LiCs2SbI6 (Fm-3m), at a pressure of 3 GPa; HSE; calculated minimum direct band gap: 2.790 eV
anatase (TiO2), under biaxial strain of -1% in the (100) plane; GGA-PBEsol; lowest optical phonon frequency at Γ (imaginary shown as negative): 126.1 1/cm
rock-salt ZrN (Fm-3m); rSCAN; average DOS within approximately ±0.2 eV of the Fermi level: 0.323 states/eV per atom; mean Fermi velocity ⟨vF⟩: 10.47 10⁵ m/s
Ge2BiSbTe5 (R3m), -0.8% biaxial strain in the (0001) plane; rev-vdW-DF2; cell length a: 4.225 Å; lattice parameter c: 54.01 Å; ρ: 6.646 g/cm³; average nearest-neighbor distance: 2.964 Å; shortest center-to-vertex distance in the Bi coordination polyhedron: 3.078 Å; longest Bi bond length in the first coordination shell: 3.206 Å
ordered Si2.5Ge0.5N4 (Cc), uniaxial strain ε = -1.6% along [100]; GFN1-xTB (tight binding); mean atomic volume: 11.6 Å³/atom
FeB-type HfSi, uniaxial strain ε = +0.5% along [100]; GGA-PBE; cell length a: 6.932 Å; lattice parameter b: 3.784 Å; lattice parameter c: 5.241 Å; ρ: 9.982 g/cm³; average nearest-neighbor distance: 2.589 Å; shortest center-to-vertex distance in the Hf coordination polyhedron: 2.708 Å [lab value: HfSi (Pnma): a = 6.889, b = 3.772, c = 5.223 Å (diffraction, on the paper's own axes); unstrained HfSi (FeB type, Pnma): density 10.27 g/cm³]
V2O5 (I4/mmm); GGA-PBEsol; average DOS within approximately ±0.2 eV of the Fermi level: 0.302 states/eV per atom
BAl5N5P (P3m1); rVV10; calculated minimum direct band gap: 1.727 eV
Hf3TaN4 (R-3m), at a pressure of 1.5 GPa; r²SCAN; average DOS within approximately ±0.2 eV of the Fermi level: 0.330 states/eV per atom
MoSSe, two-dimensional structure, both in-plane lattice constants changed by -1%; Stillinger-Weber (force field); strain-induced change in total energy: 2.468 meV per atom; avg. in-plane σ2D (tension > 0): -1.347 N/m
FeBiO3 (R3c); WC (remark: not the ground state); total magnetic moment per atom: 0.63 μB per atom [lab value: FeBiO3 (perovskite): saturation moment per atom 0.01 μB (in a saturating field, 5 K, weak ferromagnetism of canted antiferromagnet, epitaxial film, SQUID magnetometry)]
NbAlO4 (P-4m2); revTPSS (remark: doubtful); CBM effective mass: 0.72 m_0
TiHf2SiO8 (I-4m2); GGA-PBEsol; mh* (harmonic average over directions): 5.411 m_0
B1 InSe; GGA-PBE; average DOS within approximately ±0.2 eV of the Fermi level: 0.521 states/eV per atom; mean Fermi velocity ⟨vF⟩: 8.043 10⁵ m/s
PtCs2C2 (P-3m1); GGA-PBE (remark: doubtful); mh* (harmonic average over directions): 0.382 m_0
HfSSe (P21/m), uniaxial strain ε = -0.8% along [001]; SevenNet-l3i5+D3(BJ) (machine-learned potential); strain-induced change in total energy: 0.464 meV per atom; uniaxial stress σ (positive in tension): -0.793 GPa